Calculated properties

CuGaSeS in I212121 by GW (G0W0 from r2SCAN) → calculated band gap 1.8 eV; vs observed: CuGaSeS (I-42d): optical gap 1.92 eV (absorption)
rutile (TiO₂), on the r2SCAN structure by G0W0 from r2SCAN → calculated band gap 3.2 eV; vs observed: band gap 3.02 eV (rutile, indirect)
Ca₂HfTiO₆ in P2₁/c by GW (G0W0 from r2SCAN) → calculated band gap 5.0 eV
Sr₂PdAlO₆ in R-3m by HSE06 hybrid DFT → calculated band gap 0.4 eV
Cu2MgSiS4 in Pmn21 by GW (G0W0 from r2SCAN) → calculated band gap 3.2 eV; vs observed: band gap 3.2 eV (powder, UV/Vis/NIR diffuse reflectance)
BaIrF₆ in R-3 by GW (G0W0 from r2SCAN) → calculated band gap 3.1 eV
Ag₂GeSe₂S in Cmc2₁ by GW (G0W0 from r2SCAN) → calculated band gap 1.3 eV
Sr₃Cu₂Sc₂O₅S₂ in I4/mmm, on the r2SCAN structure by G0W0 from r2SCAN → calculated band gap 3.3 eV; vs observed: optical gap 3.1 eV (polycrystal, direct, bulk sample)
BaCu₂GeS₄ in P3₁21, on the r2SCAN structure by G0W0 from r2SCAN, plus r2SCAN's shift by spin-orbit coupling → calculated band gap 2.4 eV; vs observed: band gap 2.47 eV (powder)
AuBS2 in C2/c by GW (G0W0 from r2SCAN) → calculated band gap 2.8 eV
AgMgPdF6 in C2/c by r2SCAN meta-GGA → calculated band gap 0.3 eV
CdSnAs1.8P0.2 in I-42d, random alloy by HSE06 hybrid DFT → calculated band gap 0.4 eV
Ba₃Mg₂Cu₂P₄ in P-3m1 by GW (G0W0 from HSE06) → calculated band gap 1.0 eV
double perovskite La₂MgTiO₆, on the r2SCAN structure by HLE17 → calculated band gap 3.1 eV
Ba₃LaTi₂O₉ in P-3m1 by HSE06 hybrid DFT → calculated band gap 0.2 eV
K₃Cu₂RhCl₉ in P-3m1 by HSE06 hybrid DFT → calculated band gap 0.3 eV
Cs₂AgSbCl₆ double perovskite in Fm-3m, on the r2SCAN+rVV10 structure by G0W0 from r2SCAN → calculated band gap 2.9 eV
CuHg₂GaTe₄ in I-42m by GW (G0W0 from HSE06) → calculated band gap 0.8 eV
Ca₃SbO₆ in R-3 by HSE06 hybrid DFT → calculated band gap 0.2 eV
Cu₂O in Cmcm by GW (G0W0 from r2SCAN) → calculated band gap 1.7 eV; vs observed: Cu2O (cubic, Pn-3m): band gap 2.17 eV (298 K)
Ba₅Sb₃ in P6₃/mcm by HSE06 hybrid DFT → calculated band gap 0.6 eV
Cs2AgBiCl6 double perovskite in Fm-3m, on the r2SCAN+rVV10 structure by G0W0 from PBE → calculated band gap 3.4 eV; vs observed: band gap 2.77 eV (cubic double perovskite, powder, optical absorption)
Ti₃O₅(OH)₂ in C2/m, on the r2SCAN+rVV10 structure by evGW0 → calculated band gap 5.5 eV; vs observed: Ti3O5(OH)2 (layered trititanate, C2/m): band gap 3.65 eV (nanostructure, UV-vis diffuse reflectance)
Ca5Sb2As in Pnma by r2SCAN+rVV10 → calculated band gap 0.8 eV
RbOsV2O8 in P-1 by r2SCAN meta-GGA → calculated band gap 0.8 eV
AgCuHgGeS₄ in I-4 by GW (G0W0 from HSE06) → calculated band gap 1.3 eV
CsCd₂F₆ in P-31m by HSE06 hybrid DFT → calculated band gap 0.2 eV
spinel ZnCo₂O₄, on the r2SCAN+U structure by G0W0 from PBE → calculated band gap 1.8 eV; vs observed: ZnCo2O4 (Fd-3m): optical gap 2.26 eV (film, optical transmission)
AgI in F-43m, on the r2SCAN+rVV10 structure by G0W0 from r2SCAN → calculated band gap 3.1 eV; vs observed: band gap 2.8 eV (zincblende)
CdZn₃O₄ in P3m1 by GW (G0W0 from r2SCAN) → calculated band gap 2.0 eV; vs observed: CdZn3O4 (alloy, P63mc): band gap 2.46 eV (film, near-band-edge luminescence)
CsNiFe₂Cl₈ in C2/m by HSE06 hybrid DFT → calculated band gap 0.5 eV
Ti₃PoCl₇ in P3m1 by HSE06 hybrid DFT → calculated band gap 2.1 eV